Simulation summary

Within PET-OMAD-S (machine-learned potential), WSeO6 in P4mm is found to have a frequency of the lowest Γ-point optical mode (negative values denote imaginary frequencies) of -174.5 cm^-1.
Within PBEsol, Ir3Co5 in Fmm2 (remark: doubtful) is found to have an electronic DOS in a window of about ±0.2 eV centered on the Fermi energy of 1.125 states/eV per atom.
Within SevenNet-0 (machine-learned potential), LuKTe2 in I4/mcm is found to have a G_VRH of 6.30 GPa, a modulus of elasticity (Hill average) of 16.50 GPa, a single-crystal elastic constant C11 of 21.37 GPa, a single-crystal elastic constant C12 of 6.77 GPa, a single-crystal elastic constant C13 of 7.26 GPa and a single-crystal elastic constant C33 of 55.62 GPa.
Within PBEsol, Li2H2SeO5 in P21 (ε_[001] = -1.6%, uniaxial) is found to have a volume per atom of 11.2 Å^3/atom. When unstrained Li2H2SeO5 (P21) is measured, the volume is 11.30 Å³/atom (293 K, diffraction).
perovskite potassium tantalate (-3.6% biaxial (001) strain at constant perpendicular cell length) was studied in PET-OMat-S (machine-learned potential), where its E(ε) − E(0) equals 58.03 meV per atom and its ⟨σ_∥⟩ (tension positive) equals -21.91 GPa.
Gd4IrSn in F-43m was studied in PBE+U, where its net spin moment equals 4.98 Bohr magnetons per atom.
Within PBE, Mo2SSe3 in P-6m2 is found to have a calculated E_g of 0.44 eV.
Within MACE-MPA-0 (machine-learned potential), Al3As2Sb in I-4m2 is found to have a G_VRH of 29.51 GPa, a modulus of elasticity (Hill average) of 77.25 GPa, a single-crystal elastic constant C11 of 112.0 GPa, a single-crystal elastic constant C12 of 31.07 GPa, a single-crystal elastic constant C13 of 56.43 GPa and a single-crystal elastic constant C33 of 94.59 GPa.
Within PBE, HfSiO4 (hafnium silicate) in F-43m (in the unit cell of GeSiO4) (remark: doubtful) is found to have an average distance from each atom to its closest neighbor of 1.578 angstrom.
KLaTi2O6 in P4/mmm was studied in GW (G₀W₀@PBEsol), where its calculated E_g equals 3.41 eV.
Within LDA, ilmenite-type magnesium metagermanate (+1.5% [11-20] uniaxial strain, lateral dimensions fixed) is found to have an average distance from each atom to its closest neighbor of 1.894 angstrom, a shortest bond length from Ge to its first coordination sphere of 1.862 angstrom and a longest Ge–X distance (X = first-shell neighbor) of 1.959 angstrom.
Ta3VSe10 in Amm2 was studied in SCAN, where its calculated E_g equals 0.42 eV.